formula & space group & case & functional & remark & result & expt. \\
\hline
Sc2MgSnO6 & P-6m2 & - & MACE-MPA-0+D3(BJ) (machine-learned potential) & - & bulk modulus 150 GPa & - \\
In$_{2}$AlGaN$_{4}$ & P3m1, no. 156 & uniaxially strained by -0.8% along [11-20] & GFN1-xTB (tight binding) & - & volume 14.9 Å³/atom & - \\
Hg2CuSn & Fm-3m & - & GGA-PBE & - & density of states within about 0.2 eV of the Fermi level 0.481 states/eV per atom; mean Fermi velocity 11.30 10⁵ m/s; elastic constant C11 46.88 GPa; elastic constant C12 55.75 GPa; elastic constant C44 -14.68 GPa; Drude plasma energy (mean over directions) 8.871 eV & - \\
CoNiSiO$_{4}$ & P2$_{1}$/c, no. 14 & - & PBE+U & - & formation energy -2.14 eV/atom & - \\
Cs$_{3}$CoBr$_{5}$ & I4/mcm, no. 140 & +1% (001) biaxial strain & rSCAN & - & largest spin moment on one atom 2.460 μB & - \\
InAl$_{2}$Sb$_{3}$ & P3m1, no. 156 & - & LDA & - & volume 30.4 Å³/atom & - \\
Ti$_{3}$Nb$_{2}$Ru$_{5}$ & P2/m, no. 10 & - & AM05 & doubtful: it includes the strain energy of another functional's geometry & formation energy -0.53 eV/atom & - \\
Fe$_{4}$Co$_{3}$Pd & Cmmm, no. 65 & - & EAM (force field) & - & volume 11.8 Å³/atom & - \\
SrSc$_{2}$HfO$_{6}$ & R32, no. 155 & - & GGA-PBEsol & - & electron effective mass 0.50 m_e & - \\
TiTaAl$_{6}$ & P4/mmm, no. 123 & +1% (001) biaxial strain & r²SCAN & - & density of states within about 0.2 eV of the Fermi level 0.277 states/eV per atom & - \\
SnPb$_{3}$Se$_{4}$ & Cmmm, no. 65 & +1.5% (001) biaxial strain & GGA-PBE & - & volume 29.9 Å³/atom & - \\
Ge$_{4}$S$_{2}$SeTe & Pm, no. 6 & +3% (001) biaxial strain, out-of-plane dimension fixed & GW (G0W0 from PBEsol) & - & calculated band gap 1.09 eV & - \\
ZrReSe$_{4}$ & - & two-dimensional crystal, fixed MoReSe$_{4}$ cell & vdW-DF2 & - & calculated band gap 0.00 eV & - \\
GaAlAsSb & R3m & - & LDA & without LO-TO splitting & highest zone-center phonon 360 cm-1 & - \\
Hf$_{2}$SnO$_{6}$ & P-3m1, no. 164 & - & GGA-PBEsol & - & formation energy -2.84 eV/atom & - \\
HfSiO4 & P-6m2 & -1% biaxial strain in the (10-10) plane & r2SCAN+D3(BJ)-ATM & - & volume 22.7 Å³/atom & unstrained HfSiO4 (I41/amd): volume 10.73 Å³/atom (diffraction) \\